Computed values

GGA-PBEsol gives Li2RhAl in #216 (+2.4% axial strain in the [110] direction) a volume of 13 Å³ per atom. Experiment gives unstrained Li2RhAl (F-43m) a volume of 13.57 Å³/atom (diffraction).